First-principles data

- AlSnSeS [Ima2]: PBEsol density of states within about 0.4 eV of the Fermi level 0.293 states/eV per atom, highest zone-centre vibration of the computed cell 456.1 cm⁻¹, energy of mixing from AlSnS2 and AlSnSe2 in the I4/mcm structure -0.264 meV/atom
- AlB2-type MnB2 [P6/mmm], -0.75% uniaxial strain along [1-100]: r2SCAN density of states within about 0.4 eV of the Fermi level 0.146 states/eV per atom, highest zone-centre vibration of the computed cell 923.4 cm⁻¹, largest spin moment on one atom 2.977 μB, energy relative to the unstrained cell 0.740 meV/atom, uniaxial stress, positive in tension -4.031 GPa; vs experiment: unstrained MnB2 (P6/mmm): ordered moment = 2.6 μB (powder, for Mn, neutron diffraction)
- Mg₂YIn₅O₂ [I4/mmm]: r2SCAN density of states within about 0.4 eV of the Fermi level 0.391 states/eV per atom, highest zone-centre vibration of the computed cell 458.8 cm⁻¹
- InPdCu2Sn8 [I4/mmm]: r2SCAN+rVV10 density of states within about 0.4 eV of the Fermi level 0.437 states/eV per atom